Calculated properties

According to DD-RSH-CAM, RbAg₃Te₂ (space group P3̄m1) has a computed smallest direct gap of 3.442 eV.
At the DFT-HSE06 level, LiAgGa₂S₄ (space group I4̄) shows a computed smallest direct gap of 3.213 eV.
According to HSE12, boron nitride (BN) (space group P6̄m2) (P = 4.5 GPa) has a computed smallest direct gap of 6.156 eV. Measurements on BN (hexagonal layered, P63/mmc) find a smallest direct gap of 6.36 eV (film, 300 K, photocurrent excitation spectroscopy).
At the DFT-HSE06 level, cadmium oxide (CdO) (space group Pm3̄n) shows a computed smallest direct gap of 1.577 eV. Experiment gives CdO (Fm-3m) a smallest direct gap of 2.29 eV (polycrystal, optical, degenerate n-type, annealed at 1000 C, Burstein shifted, photocurrent spectroscopy).